DFT results

HSE06 predicts that CaSb2O6 (C2/m, monoclinic) has a cell volume per atom of 14.0 Å^3/atom. Experiment gives CaSb2O6 (P-31m) a volume of 13.27 Å³/atom (294 K, diffraction).
PBEsol gives BaO (P63/mmc) (at 4 GPa) a cell volume per atom of 23.0 Å^3/atom.
r2SCAN gives CuCd2AlSe4 (I-42m, tetragonal) a cell volume per atom of 25.0 Å^3/atom.
PET-MAD-S 1.6 (machine-learned potential) gives Nb3N (P-6m2, hexagonal) a cell volume per atom of 14.8 Å^3/atom.
PBEsol predicts that MgLaZnIn2 (I-4m2, tetragonal) has a cell volume per atom of 24.0 Å^3/atom.
PBEsol predicts that Pd5InAs (P4/mmm, tetragonal) has a cell volume per atom of 15.8 Å^3/atom.
Hartree-Fock predicts that c-Zr3N4 (I-43d, cubic) (-1% equibiaxial strain in (001)) has a cell volume per atom of 11.6 Å^3/atom. Experimentally, unstrained Zr3N4 (I-43d) has a volume of 10.94 Å³/atom (diffraction).
PET-OMAD-S (machine-learned potential) gives SnPtSe4 (P2/m, monoclinic) a cell volume per atom of 23.6 Å^3/atom.
PBEsol+D3(BJ) gives ordered GeS0.5Se1.5 (Cm, monoclinic) (-2.4% equibiaxial strain in (001)) a cell volume per atom of 23.8 Å^3/atom.
PBEsol+D3(BJ) predicts that GeSbSe3 (R-3) has a cell volume per atom of 24.3 Å^3/atom.
PBEsol predicts that LaPd2B2C (I4/mmm) has a cell volume per atom of 13.1 Å^3/atom.
r2SCAN predicts that LaPdAu2 (R3m) has a cell volume per atom of 22.3 Å^3/atom.
N12 gives Ta3V2 (Fmmm, orthorhombic) a cell volume per atom of 15.8 Å^3/atom.
OFR2 predicts that La2NiZn (Amm2, orthorhombic) (3 GPa) has a cell volume per atom of 23.1 Å^3/atom.
PBEsol predicts that ordered MgS0.6Se0.2Te0.2 (R3m, rhombohedral) has a cell volume per atom of 25.2 Å^3/atom.
PET-MAD-S 1.6+D3(BJ) (machine-learned potential) predicts that TiSnPtS6 (R3, rhombohedral) has a cell volume per atom of 20.5 Å^3/atom.